crystal, symmetry, system, functional, remark, volume per atom [Å^3/atom], measured
BaSrHfSnO6, P42/mmc, -, DFT (PBEsol), -, 13.9, -
ordered W0.875Mo0.125, "C2/m, #12", -1.2% biaxial strain in the (001) plane, EAM (force field), -, 15.6, -
TaWMo2Si8, Pmmm, +1.5% biaxial strain in the (100) plane, r2SCAN meta-GGA, -, 13.9, -
ScAlO3, R-3, -, SevenNet-0 (machine-learned potential), -, 10.3, "ScAlO3 (Pnma): volume = 9.30 Å³/atom (293 K, diffraction)"
Y2Sc3N5, C2/m, +0.8% uniaxial strain along [100], DFT (PBEsol), -, 12.5, -
ordered Sn0.5Ge0.5C7, "P-4m2, #115", +1% biaxial strain in the (001) plane, MACE-MPA-0 (machine-learned potential), -, 7.5, -
zinc-blende OZn, -, -, PET-MAD-S 1.6 (machine-learned potential), -, 11.8, OZn (P63mc): volume = 11.80 Å³/atom (diffraction)
MnS, "R-3m, #166", +2.4% biaxial strain in the (0001) plane, PET-OMat-S (machine-learned potential), -, 16.1, unstrained MnS (F-43m): volume = 21.95 Å³/atom (diffraction)
GaIn2As3, Cmcm, -, PET-MAD-S 1.6 (machine-learned potential), doubtful: it relaxed to a cell whose proportions differ from the given one's by over 8%, 25.6, -
CoO5V2, "Cc, #9", -, PBE+U, -, 10.6, -
ordered LiGa0.5Al1.5, "Pmmm, #47", -, PET-OMat-S (machine-learned potential), -, 17.7, -
O3Sc2, "P-4m2, #115", -, DFT (PBEsol), -, 12.6, "O3Sc2 (Ia-3): volume = 11.89 Å³/atom (296 K, diffraction)"